Calculated properties

SnSi₃ (space group P3m1, no. 156) was studied in DFT (LDA), where its volume equals 22.6 Å³/atom.
Zn₂SeS (space group Cm, no. 8) was studied in DFT (LDA), where its volume equals 20.2 Å³/atom.
SnSiO₄ (space group P-42₁m, no. 113) was studied in MACE-MPA-0+D3(BJ) (machine-learned potential), where its volume equals 10.0 Å³/atom.
Within PET-OMat-S (machine-learned potential), TaNbN₂ (space group P-6m2, no. 187) is found to have a volume of 11.0 Å³/atom.
HgPbMg₂Se₄ (space group P3m1, no. 156) (2 + 2 superlattice) was studied in MS2, where its volume equals 29.8 Å³/atom.
Within PET-OMat-S (machine-learned potential), Cu₂TlInSe₂S₂ (space group C2, no. 5) (1 + 1 superlattice) is found to have a volume of 24.1 Å³/atom.
AlGaPSb (space group Pm) (1 + 1 superlattice) was studied in PET-OMat-S (machine-learned potential), where its volume equals 25.3 Å³/atom.
Within DFT-PBE, PtAu (space group P4/mmm, no. 123) (3 + 3 superlattice) is found to have a volume of 16.8 Å³/atom.
MgCdHg₄Se₆ (space group C2, no. 5) (1 + 1 superlattice) was studied in DFT-PBEsol, where its volume equals 24.9 Å³/atom.
Sn₂Pb₂Se₂TeS (space group P4/mmm, no. 123) (2 + 2 superlattice) was studied in DFT-PBEsol, where its volume equals 28.7 Å³/atom.
Within DFT-PBE, Ti₄Si₂PbGe (space group Pmmm, no. 47) (2 + 2 superlattice) (remark: doubtful: the cells may differ in a second way, such as a distortion that only some of them made, so their differences needn't come from the stated change) is found to have a volume of 17.2 Å³/atom.
Within PET-OMat-S (machine-learned potential), FeCo2CSn (space group P4/mmm) is found to have a volume of 11.3 Å³/atom.
AgCuPdSn (space group Pmn2₁, no. 31) was studied in AM05, where its volume equals 16.0 Å³/atom.
CoPtNi₂ (space group P2/m, no. 10) was studied in EAM (force field), where its volume equals 11.6 Å³/atom.
Within PET-OMat-S+D3(BJ) (machine-learned potential), In₃GaTeSeS₂ (space group P3m1, no. 156) (1 + 1 superlattice) is found to have a volume of 28.0 Å³/atom.
Within PET-OMAD-S (machine-learned potential), Ag₂CuAl (space group P4/mmm, no. 123) is found to have a volume of 14.8 Å³/atom.
ZrTiCl₈ (space group P-1, no. 2) (2 + 2 superlattice) was studied in PBE+D3(BJ), where its volume equals 26.0 Å³/atom.
Pt₃PdSi₄ (space group Pm, no. 6) was studied in PET-OMat-S (machine-learned potential), where its volume equals 15.3 Å³/atom.
GaInNAs (space group P3m1, no. 156) was studied in PET-OMat-S (machine-learned potential), where its volume equals 19.5 Å³/atom.
KGeSb (space group P6₃mc, no. 186) was studied in PET-OMAD-S (machine-learned potential), where its volume equals 31.2 Å³/atom.
RuPtNi₂Si₂Ge₂ (space group P1, no. 1) (2 + 2 superlattice) was studied in DFT-PBEsol, where its volume equals 13.8 Å³/atom.
Within DFT (r2SCAN), In₂AlAs₂Sb (space group P3m1, no. 156) is found to have a volume of 28.8 Å³/atom.
Within PET-OMAD-S (machine-learned potential), CdHgTe₂ (space group P2, no. 3) (2 + 2 superlattice) is found to have a volume of 30.1 Å³/atom.
Within GFN1-xTB (tight binding), CuPt-ordered GaAlAs₂ is found to have a volume of 22.8 Å³/atom.
Within DFT (LDA), AgYTe₂ (space group I-42d, no. 122) is found to have a volume of 34.1 Å³/atom.
Within PET-MAD-S 1.6+D3(BJ) (machine-learned potential), WSTe (space group P6₃mc, no. 186) is found to have a volume of 21.2 Å³/atom.
Within PET-OMat-S+D3(BJ) (machine-learned potential), InZnSiN3 (space group Cc) is found to have a volume of 11.9 Å³/atom.
gadolinium scandium oxide (GdScO₃) (space group P3m1, no. 156) (1 + 1 superlattice) was studied in rigid-ion Morse (force field) (remark: doubtful: it relaxed to a cell whose proportions differ from the given one's by over 8%), where its volume equals 14.1 Å³/atom. As measured, GdScO3 (Pnma) has a volume of 12.47 Å³/atom (diffraction).
Cs₂HgPbF₆ (space group P4/mmm, no. 123) (2 + 2 superlattice) was studied in DFT-PBE, where its volume equals 22.0 Å³/atom.
Within PET-OMat-S (machine-learned potential), Heusler LiAg₂Sn (space group Fm-3m, no. 225) is found to have a volume of 18.8 Å³/atom. Experiment gives LiAg2Sn (Fm-3m) a volume of 17.90 Å³/atom (293 K, diffraction).
Within DFT-PBE, Ti₂Mo₂CN (space group Imm2, no. 44) is found to have a volume of 12.7 Å³/atom.
Within optB86b-vdW, Hf₂Zr₂CN₃ (space group C2/m, no. 12) (2 + 2 superlattice) is found to have a volume of 12.0 Å³/atom.